[GGA-PBE] iron palladium (FePd) (#194), -1% biaxial strain in the (0001) plane: magnetization M = 1.61 Bohr magnetons per atom; vs experiment: unstrained FePd (alloy, Fm-3m): saturation moment per atom 1.685 μB (magnetic induction)